Computed values

As measured, ZnMoO4 (P2/c) has an optical gap of 3.17 eV (at an unstated temperature, by optical absorption, on a powder of microcrystals). When zinc molybdate in I4_1/a is calculated with HSE, the theoretical bandgap energy is 3.05 eV.

When In2PAs in P3m1 is calculated with GGA-PBEsol, the Voigt–Reuss–Hill shear modulus is 28.32 GPa, the isotropic Young's modulus in the Voigt–Reuss–Hill (VRH) scheme is 73.44 GPa, the stiffness matrix element C11 is 101.5 GPa, the stiffness matrix element C12 is 45.02 GPa, the stiffness matrix element C13 is 32.90 GPa and the stiffness matrix element C33 is 116.9 GPa.

We ran GGA-PBEsol on Cs2NaCoC6N6 in Fm-3m (under biaxial strain of +2.4% in the (001) plane) (remark: doubtful) and found that its direction-averaged hole mass m_h (harmonic mean) is 4.654 m₀.

We ran SevenNet-0+D3(BJ) (machine-learned potential) on InBiSb2S3Te3 in Cm (Cm site ordering, fraction of unlike pairs = 100%) and found that its volume per atom is 27.8 Å³/atom.

When Ta3Nb2Fe in Cmmm (spins ferromagnetic) is calculated with GGA-PBEsol, the D(E) averaged from about 0.4 eV below to about 0.4 eV above E_F is 0.942 states/eV per atom, the spin polarization P close to the Fermi level is 3.30 %, the Voigt–Reuss–Hill shear modulus is 56.78 GPa, the isotropic Young's modulus in the Voigt–Reuss–Hill (VRH) scheme is 156.1 GPa, the largest on-site spin moment is 0.426 μB and the VRH Poisson's ratio is 0.374.

When In3AsS3 in P2_1/m is calculated with GGA-PBEsol, the mean first-shell distance ⟨R⟩ for the In site is 2.762 Å.

We ran DFT-LDA on C6H4Br2O2S in Pc (-1% biaxial strain in the (001) plane) and found that its theoretical bandgap energy is 2.80 eV.

When ordered Ga0.2Al0.8N in I-4 (uniaxial [110] strain of +2%) is calculated with GGA-PBEsol, the frequency of the lowest Γ-point optical mode (negative values denote imaginary frequencies) is 244.2 1/cm, the average high-frequency dielectric constant is 4.865 and the mean long-wavelength refractive index is 2.206.

When Pd3Au2Ga2 in C2/m is calculated with HSE, the volume per atom is 16.1 Å³/atom.

We ran GFN1-xTB (tight binding) on Ge6Si3C in R3m (under biaxial strain of -1.2% in the (0001) plane) and found that its theoretical bandgap energy is 0.00 eV.

When unstrained Ni2SiO4 (Pnma) is measured, the ordered moment is 2.03 μB (for Ni, 2 K, neutron powder diffraction). When nickel(II) orthosilicate in Fd-3m (uniaxial [111] strain of -1.5%) is calculated with MVS, the largest on-site spin moment is 1.673 μB.

When unstrained ZnO (P63mc) is measured, the volume is 11.90 Å³/atom (293 K, diffraction). When B1 zinc(II) oxide (uniaxial [111] strain of -1%) is calculated with PBEsol+D3(BJ), the volume per atom is 9.5 Å³/atom.

When Mn5Ge2 in C2/c is calculated with r²SCAN, the average distance from the Ge site to its 7 nearest neighbors is 2.606 Å.

We ran r²SCAN on Cu2AuSn4 in R-3m (under 2.5 GPa) and found that its a is 4.330 Å, its c lattice constant is 26.71 Å, its density is 9.177 g/cc, its average nearest-neighbor distance is 2.692 Å and its average distance from the Cu site to its 8 nearest neighbors is 2.719 Å.

When Sr2IrPt3In4 in P-4m2 (under 6 GPa) is calculated with HSE (remark: doubtful), the D(E) averaged from about 0.2 eV below to about 0.2 eV above E_F is 0.403 states/eV per atom.

When Cs2PbF6 in Fm-3m (using the Cs2SnF6 cell parameters) is calculated with RS-DDH, the theoretical E_g (direct) is 8.386 eV.

When Ti5Ge in P-62m is calculated with HSE, the D(E) averaged from about 0.2 eV below to about 0.2 eV above E_F is 0.750 states/eV per atom.

In experiments on unstrained Sr2SnO4 (Cmce), the optical gap is 4.6 eV (roughly, at an unstated temperature, by optical absorption). When strontium orthostannate in P2_1/c (+1.6% uniaxial deformation along [010], cell otherwise fixed) is calculated with PBE0, the theoretical bandgap energy is 4.72 eV.

When RuAsP in P2/m is calculated with SCAN+rVV10, the volume per atom is 15.4 Å³/atom.

We ran rVV10 on C2H5N7O4 in P2_1/c (under 0.5 GPa) and found that its theoretical bandgap energy is 2.12 eV.

When Pd2CoNi4 in Imm2 is calculated with r²SCAN, the theoretical bandgap energy is 0.00 eV.

As measured, unstrained InP (F-43m) has a volume of 25.27 Å³/atom (diffraction). We ran PET-MAD-S 1.6 (machine-learned potential) on B1 indium(III) phosphide (under biaxial strain of -1.5% in the (001) plane) and found that its volume per atom is 20.2 Å³/atom.

When Cs4Rb4ZnHgBi4 in C2/m (at 1.5 GPa) is calculated with GGA-PBEsol, the volume per atom is 46.5 Å³/atom.

When Sr3ZnO4 in Amm2 is calculated with GGA-PBEsol, the 50th-percentile optical transition energy is 7.122 eV.